First-principles data

## BaMgZnAs2 (Cmme)
HSE results
calculated lowest direct bandgap: 1.28 eV

## Be₃As₂ (Ia3̄)
r²SCAN results
ΔE_f: -0.14 eV/atom

## RbAgCoF₆ (P4/nmm)
r²SCAN+U results
ΔE_f: -2.10 eV/atom

## Li₂Zn₃S₄ (P4̄3m)
GGA-PBE results
net magnetization: 0.00 μB per atom

## Li2MnGe (P4/nmm)
GGA-PBE results
crystallographic density D_x: 4.16 g cm⁻³
energy above the convex hull of competing phases: 26 meV per atom
atomisation energy per atom: 2.96 eV/atom
density of states at the Fermi level: 0.11 per eV per atom

## CrVW₂O₈ (Cmmm)
r²SCAN+U results
net magnetization: 0.58 μB per atom

## layered LiCrO2 (R-3m)
r²SCAN+U results
volume: 8.7 Å^3/atom
expt.: volume 8.76 Å³/atom (diffraction)

## BiF₃ (Pnma)
r²SCAN results
crystallographic density D_x: 7.94 g cm⁻³
energy above the convex hull of competing phases: -314 meV per atom
atomisation energy per atom: 3.84 eV/atom
expt.: BiF3 (cubic, Fm-3m): density 8.3 g/cm³ (298 K); BiF3 (phase not stated): cohesive energy 3.47 eV per atom (heats of formation)

## K2NiF4-type Ca₂SiO₄
HSE results
net magnetization: 0.00 μB per atom

## Hg₃O₂Cl₂ (P2₁/c)
r²SCAN+D4 results
volume: 19.6 Å^3/atom
expt.: volume 19.60 Å³/atom (diffraction)

## BaRuRhSb₂ (P4/nmm)
r²SCAN results
largest local moment: 0.31 Bohr magnetons
saturation magnetization: 0.03 T
spin polarization ratio at the Fermi energy (absolute value): 10 %
energetic preference for ferromagnetism over the lowest-lying alternative ordering: 1 meV per magnetic atom

## (C2N2)(Cl2) (Immm)
r²SCAN+D4 results
net magnetization: 0.00 μB per atom